formula & symmetry & case & theory & remark & result & observed \\
\hline
ScPdAg & Cmcm, No. 63 & +4.5% shear strain between [010] and [100] & HSE06 & - & density of states within about 0.2 eV of the Fermi level 0.343 states/eV per atom; energy relative to the unstrained cell 6.215 meV/atom; shear stress 2.562 GPa & - \\
Mg3GeS4 & I-42m & - & SevenNet-0 (machine-learned potential) & - & lowest optical phonon at the zone centre (negative if imaginary) 75.06 cm⁻¹ & - \\
MgScNO & Pmma, No. 51 & - & HSE06 & - & volume 12.3 Å³/atom & - \\
Ge2Te3 & R-3m, No. 166 & - & PBEsol+SOC & - & density of states within about 0.2 eV of the Fermi level 0.589 states/eV per atom & - \\
BaSrGa2Al2 & P4mm, No. 99 & - & LDA & doubtful & density of states within about 0.2 eV of the Fermi level 0.221 states/eV per atom & - \\
Sr4Sb2O & I4mm & +1.2% biaxial strain in the (001) plane & PBEsol & without LO-TO splitting & highest zone-center phonon 278 cm-1 & - \\
In2Ga3P4As & R3m, No. 160 & - & GFN1-xTB (tight binding) & without LO-TO splitting & highest zone-center phonon 375 cm-1 & - \\
Ga4As3Bi & P-43m, No. 215 & - & HSE06 & - & calculated smallest direct gap 0.225 eV & - \\
LaNiSi2 & R-3m & - & HISS & - & density of states within about 0.2 eV of the Fermi level 0.291 states/eV per atom; mean Fermi velocity 7.205 10⁵ m/s & - \\
YPt2Ag & I4/mmm, No. 139 & - & PBEsol & - & density of states within about 0.2 eV of the Fermi level 0.315 states/eV per atom; mean Fermi velocity 6.576 10⁵ m/s; shear modulus (Hill average) 61.12 GPa; Young's modulus (Hill average) 161.9 GPa; elastic constant C11 204.2 GPa; elastic constant C12 110.8 GPa & - \\
AgCd2InSe2S2 & Fmm2, No. 42 & - & PBEsol & doubtful: the gap is so narrow that the bands may be inverted & hole mass (harmonic mean over directions) 0.262 m_e & - \\
half-Heusler ScPtSn & - & - & PBEsol & - & elastic constant C44 40.92 GPa; Poisson's ratio (Hill average) 0.342; longitudinal speed of sound in a polycrystal 4.340 km/s; transverse speed of sound in a polycrystal 2.127 km/s; elastic Debye temperature 256.8 K & - \\
KLiSeO4 & F-43m & - & r²SCAN & - & volume 18.5 Å³/atom & - \\
Sr2Cr2OSe2F2 & I4/mmm, No. 139 & at 12 GPa & PBEsol+DMFT & - & calculated band gap 0.00 eV & - \\
CsRb3K2Tl2Te4 & Pm, No. 6 & - & r²SCAN & - & electron effective mass 0.64 m_e & - \\
Nb6CN2 & P312, No. 149 & - & PBEsol & - & elastic constant C33 462.8 GPa; elastic constant C44 147.3 GPa; Poisson's ratio (Hill average) 0.277; longitudinal speed of sound in a polycrystal 7.473 km/s; transverse speed of sound in a polycrystal 4.153 km/s; elastic Debye temperature 580.6 K & - \\
cubic gallium mononitride & - & +1.5% shear strain between [110] and [001] & PBEsol & without LO-TO splitting & highest zone-center phonon 539 cm-1 & unstrained GaN (F-43m): highest zone-centre phonon = 552 cm⁻¹ \\
MgScTi & I4mm, No. 107 & - & PET-MAD-S 1.6 (machine-learned potential) & - & volume 21.3 Å³/atom & - \\
GaAl2P3 & C2221, No. 20 & - & HSE06 & - & calculated smallest direct gap 2.286 eV & - \\
VOBr (vanadium(III) oxide bromide) & Pmmn, No. 59 & - & HSE06+D3(BJ) & - & magnetic moment 0.67 μB/atom & - \\
beta-gallium sesquiselenide & Cc, No. 9 & +1.6% biaxial strain in the (001) plane & LDA & - & energy relative to the unstrained cell 3.270 meV/atom; mean in-plane stress, positive in tension 1.306 GPa & - \\
MgZrIrNi & F-43m, No. 216 & - & HSE06 & - & density of states within about 0.2 eV of the Fermi level 0.527 states/eV per atom; mean Fermi velocity 5.605 10⁵ m/s & - \\
GaAl4N2Sb3 & I-4m2, No. 119 & - & PBEsol & - & density of states within about 0.2 eV of the Fermi level 0.417 states/eV per atom & - \\
LaScGa2 & P4/mmm, No. 123 & - & PBEsol & - & elastic constant C13 53.92 GPa; elastic constant C33 117.6 GPa; elastic constant C44 56.29 GPa; Poisson's ratio (Hill average) 0.284 & - \\